- KRhAsF (P4/mmm): r2SCAN+rVV10 theoretical density 4.72 g/cm^3, crystal binding energy relative to isolated atoms 3.74 eV/atom, DOS(EF) 0.497 per eV per atom
- Sc2Ir5GeB2 (P4/mbm): r2SCAN calculated E_gap 0.00 eV
- Pt2Rh2UTh(001) surface (No. 129): RPBE (remark: on (001), nearest to Pt) RPBE activation energy for H2 dissociation from the gas phase 0.26 eV, H2 dissociation TS energy (RPBE) 0.26 eV, DFT-RPBE energy of side-by-side H2 dissociation products -1.38 eV
- Al4PrLa (No. 216): r2SCAN theoretical density 4.85 g/cm^3, formation energy with respect to competing phases 3 meV atom⁻¹, DOS(EF) 0.71 per eV per atom
- Ti2NdCsO6 (No. 123): r2SCAN theoretical density 4.88 g/cm^3, formation energy with respect to competing phases 38 meV atom⁻¹
- CuLiTe (No. 129): r2SCAN+D4 net magnetization 0.00 μB/atom
- CoMn2VSb2 (No. 115): r2SCAN calculated E_gap 0.00 eV
- Au5Rb (No. 191): r2SCAN atomic volume 22.0 Å³ per atom; vs measured: volume 21.29 Å³/atom (diffraction)